First-principles data

Zn2AgPd6 (space group #69)
functional: SOGGA
volume: 14.2 Å3/atom

Sc6Sb5Se (space group C2/m)
functional: PET-OMAD-S (machine-learned potential)
volume: 23.7 Å3/atom

Sc5Y2N7 (space group #12)
functional: PBEsol
volume: 12.1 Å3/atom

Al7Co5Pt2 (space group #10)
functional: r²SCAN
volume: 12.3 Å3/atom

ZrAg3NaSe4 (space group #215)
functional: HSE06
volume: 28.5 Å3/atom

Au5MgCa (space group #119)
functional: HSE06
volume: 19.6 Å3/atom

NaCl-type uranium monobismuthide
functional: r²SCAN
volume: 34.5 Å3/atom
expt.: volume 32.22 Å³/atom (diffraction)

ZnRuLaBa3O8 (space group #38)
functional: r²SCAN
volume: 15.3 Å3/atom